Simulation summary

According to GGA-PBE, BaMnFe₂O₆ (barium manganese iron oxide) [#12] has a site magnetic moment (max.) of 3.60 Bohr magnetons, a saturation magnetic polarisation J_s of 0.25 T and a magnetic energy difference ΔE = E_other − E_FM (lowest-energy other order) of -138 meV per magnetic atom. According to r2SCAN+U, CsCuVF₆ (cesium copper vanadium fluoride) [#15] has a formation energy from the elements of -2.78 eV per atom. According to HSE06, Na₂UTiO₆ (sodium uranium titanium oxide) [#146] has a computed direct band gap of 4.10 eV. At the HSE06 level, LiCuSe (lithium copper selenide) [#216] shows a computed direct band gap of 1.77 eV. At the r2SCAN+rVV10 level, Ba₄P₂O [#64] shows a magnetization M of 0.00 Bohr magnetons per atom. According to r²SCAN, CsPbO(CO₃) [#8] has a computed direct band gap of 2.03 eV. According to r²SCAN, Sc₂PtSn intermetallic [#31] has a formation energy from the elements of -0.99 eV per atom. At the r²SCAN level, GdYCu2Te4 [Cccm] shows a magnetization M of 0.00 Bohr magnetons per atom. According to HSE06, Na₃LaP₂ (sodium lanthanum phosphide) [#164] has a computed direct band gap of 2.17 eV. At the r2SCAN+rVV10 level, Ag2SnTe2 [P-3m1] shows a formation energy from the elements of -0.13 eV per atom. According to r²SCAN, Li₂MgSnS₄ (lithium magnesium tin sulfide) [#14] has a formation energy from the elements of -1.19 eV per atom. At the r2SCAN+D4 level, Bi₂TeSe₂ [#166] shows a formation energy from the elements of -0.39 eV per atom. According to r2SCAN+rVV10, Te₃Cl₂ [#14] has an average volume per atom of 30.9 Å3/atom. Experimentally, it has a volume of 30.26 Å³/atom (diffraction). At the diffusion Monte Carlo on cohesion (with LDA's fixed nodes) level, GeB₄O₇ [#1] shows an E_coh (DMC) of 6.29 eV per atom. According to r2SCAN+U, Na₅Mn₃O₈ (sodium manganese oxide) [#5] has a formation energy from the elements of -1.90 eV per atom. At the r2SCAN+U level, BiCrTeO₆ [#163] shows an average volume per atom of 12.9 Å3/atom.